Calculated properties

Experiment gives NiFe (alloy, Fm-3m) an ordered moment of 2.6 μB (for Fe, neutron diffuse scattering). NiFe (Pm-3m) was studied in DFT (r2SCAN), where its D(E) averaged from about 0.2 eV below to about 0.2 eV above EF equals 1.280 states/eV per atom, its average vF equals 3.169 10⁵ m/s, its spin polarization around the Fermi energy equals -77.66 % and its largest single-site spin moment (m_max) equals 3.082 μB. CaBiSeS (R3m) was studied in MS2, where its D(E) averaged from about 0.2 eV below to about 0.2 eV above EF equals 0.580 states/eV per atom and its average vF equals 3.914 10⁵ m/s. Ce3Ni2B2N3 (I4/mmm) (under biaxial strain of -1% in the (001) plane) was studied in SOGGA11, where its D(E) averaged from about 0.2 eV below to about 0.2 eV above EF equals 1.016 states/eV per atom. Within BEEF-vdW, Rh4Ni (R-3m) is found to have a D(E) averaged from about 0.2 eV below to about 0.2 eV above EF of 1.447 states/eV per atom, a spin polarization around the Fermi energy of -13.11 % and a largest single-site spin moment (m_max) of 0.530 μB.